Computed values

DFT-HSE06 run on sodium nitrite [No. 44] finished: volume = 13.5 A^3/atom; vs measured: volume = 13.00 Å³/atom (30 K, diffraction)
r2SCAN+D3(BJ) run on Hg3Ga3Te2SeI3 [P31m] finished: effective mass of electrons = 0.14 m_0
N12-SX run on B2 GaCo [No. 221], (111)-plane biaxial strain: +2% finished: volume = 11.8 A^3/atom; vs measured: unstrained GaCo (Pm-3m): volume = 11.92 Å³/atom (diffraction)
DFT-HSE06 run on trigonal barium silicide, (10-10)-plane biaxial strain: -1.5% (remark: without LO-TO splitting) finished: highest phonon wavenumber at q = 0 (without LO–TO splitting) = 425 cm⁻¹; vs measured: BaSi2 (orthorhombic, Pnma): highest zone-centre phonon = 486 cm⁻¹ (film, Raman microscopy)
DFT-PBEsol run on HgNaSbSe4 [No. 82] finished: effective mass of electrons = 0.28 m_0
WC run on Ga2CuLiSe4 [No. 121] finished: formation energy from the elements = -0.65 eV atom⁻¹
DFT (LDA) run on CdSiN2 [I-42d] finished: volume = 11.4 A^3/atom
PET-MAD-S 1.6 (machine-learned potential) run on Mg4PbSeTe4 [No. 139] finished: K0 = 46 GPa